RbC2N3 (P21/c) by DFT-r2SCAN -> mean atomic volume 16.9 Å³ per atom [experiment: volume = 16.72 Å³/atom (diffraction)]
B6H10 (Cmc21) by r2SCAN+rVV10 -> mean atomic volume 8.8 Å³ per atom [experiment: B6H10 (P21/c): volume = 9.07 Å³/atom (diffraction)]
K2GaAlSe4 (I-4) by r2SCAN+rVV10 -> mean atomic volume 28.0 Å³ per atom
PbVO(PO4) (P-1) by r2SCAN+U -> mean atomic volume 12.9 Å³ per atom
hexagonal Laves phase HoMg2 by DFT-r2SCAN -> mean atomic volume 25.5 Å³ per atom
TlMnBr6 (C2/m) by r2SCAN+U+rVV10 -> mean atomic volume 29.4 Å³ per atom
BaNiIrSi2 (barium nickel iridium silicide) (I-4m2) by DFT-r2SCAN -> mean atomic volume 20.2 Å³ per atom
C12H14Br2CuN2 (P21/c) by r2SCAN+rVV10 -> mean atomic volume 10.5 Å³ per atom
RbNiIrCl6 (rubidium nickel iridium chloride) (P312) by r2SCAN+U+rVV10 -> mean atomic volume 26.7 Å³ per atom
L21 Fe2TiGa by DFT-r2SCAN -> mean atomic volume 13.2 Å³ per atom [experiment: volume = 12.54 Å³/atom (diffraction)]
Mg7IrPt2 (P3m1) by DFT-r2SCAN -> mean atomic volume 18.9 Å³ per atom
Y2Sc3Pd4Si6 (yttrium scandium palladium silicide) (Immm) by DFT-r2SCAN -> mean atomic volume 17.6 Å³ per atom
MgFeTi(PO4)3 (R3c) by r2SCAN+U -> mean atomic volume 12.0 Å³ per atom
CaLaB12 (calcium lanthanum boride) (Fm-3m) by DFT-r2SCAN -> mean atomic volume 10.2 Å³ per atom
CoHfBr6 (P-31c) by r2SCAN+U+rVV10 -> mean atomic volume 28.7 Å³ per atom
Cr2CoRu intermetallic (Immm) by DFT-r2SCAN -> mean atomic volume 12.8 Å³ per atom
Fe3(BO3)2 (Pnnm) by r2SCAN+U -> mean atomic volume 9.9 Å³ per atom
CaMg14Ga (Amm2) by DFT-r2SCAN -> mean atomic volume 23.0 Å³ per atom
VPd9Ag2 intermetallic (P4/mmm) by DFT-r2SCAN -> mean atomic volume 15.2 Å³ per atom
Rh3IrPt12 intermetallic (P4/mmm) by DFT-r2SCAN -> mean atomic volume 14.9 Å³ per atom
Al (P4132) by DFT-r2SCAN -> mean atomic volume 16.4 Å³ per atom [experiment: Al (Fm-3m): volume = 16.60 Å³/atom (diffraction)]
NaLiY2Cl8 (sodium lithium yttrium chloride) (Cmmm) by r2SCAN+rVV10 -> mean atomic volume 25.9 Å³ per atom
YSnOS2 (P4/nmm) by r2SCAN+rVV10 -> mean atomic volume 20.0 Å³ per atom
Ac2MgN2I2 (I4/mmm) by r2SCAN+rVV10 -> mean atomic volume 25.4 Å³ per atom